Crystal, Symmetry, Case, Method, Remark, Result, experiment
Bi2GaTl, No. 123, -, DFT (PBE), -, E_form 0.05 eV/atom, -
SnSi5, No. 156, -, PBE0, "doubtful: the step to a band edge, which was taken from another method's bands, may not hold here", calculated energy gap 1.51 eV, -
C2GeSi, No. 12, -, GFN1-xTB (tight binding), -, volume 11.9 A^3/atom, -
SnGe, No. 194, -, DFT (PBEsol), -, density of states within about 0.2 eV of the Fermi energy 0.523 states/eV per atom; mean magnitude of the group velocity on the Fermi surface 10.59 10⁵ m/s; E − E(I-4m2) 44.50 meV/atom, -
GeSiO3, No. 38, -, DFT (PBE), doubtful, average of the 6 shortest interatomic distances from the Si site 2.124 angstrom, -
B2 cobalt monosilicide, -, -, DFT (PBEsol), -, net magnetic moment μ 0.24 μ_B/atom, -
HfAsI, No. 156, -2% biaxial strain in the (0001) plane, GW (G0W0 from PBE), -, calculated energy gap 1.45 eV, -
ScBiAl2O6, R3, -0.8% uniaxial strain along [0001], mBJ, -, CBM effective mass 0.71 m₀, -
CrTiTaC, No. 164, -, DFT (r2SCAN), doubtful: it includes the strain energy of another functional's geometry, E_form -0.10 eV/atom, -
SiSeI2, C2/m, -, rSCAN, -, density of states within about 0.2 eV of the Fermi energy 0.408 states/eV per atom, -
tetragonal PbTiO3, P4mm, -, GW (G0W0 from PBE), -, calculated energy gap 3.40 eV, -
Pb2P2O7, P21/c, +4.5% biaxial strain in the (001) plane, DFT (PBEsol), -, unit-cell edge length a 5.349 angstrom; lattice parameter b 10.62 angstrom; length of lattice vector c 7.192 angstrom; volumetric mass density 5.258 g/cm³; average nearest-neighbor distance 1.669 angstrom; smallest first-neighbour distance of phosphorus 1.516 angstrom, unstrained Pb2P2O7 (P-1): density 6.52 g/cm³
Sc2GaAlO6, R3, -, DFT (PBEsol), -, elastic modulus C33 302.1 GPa; elastic modulus C44 89.79 GPa; Hill-averaged Poisson ratio 0.300; polycrystalline longitudinal sound velocity 8.530 km s⁻¹; transverse wave speed cT in a polycrystalline solid 4.562 km s⁻¹; θD from elastic constants 696.9 K, -
CSi2O6, C222, -, r2SCAN+D3(BJ), -, calculated energy gap 6.59 eV, -
AlIn2P3, No. 156, -, DFT (PBEsol), -, volume 23.7 A^3/atom, -
Mn3MgLi2O8, No. 166, +2.4% uniaxial strain along [0001], DFT (PBEsol), -, maximum spin magnetic moment on a single atom 2.766 Bohr magnetons; ΔE vs. the undeformed cell 2.650 meV/atom; uniaxial stress σ (positive in tension) 3.963 GPa, "unstrained Mn3MgLi2O8 (cation-ordered cubic spinel, P4332): ordered moment 3 μB (powder, for Mn, 1.8 K, SQUID magnetisation isotherm up to 7 T)"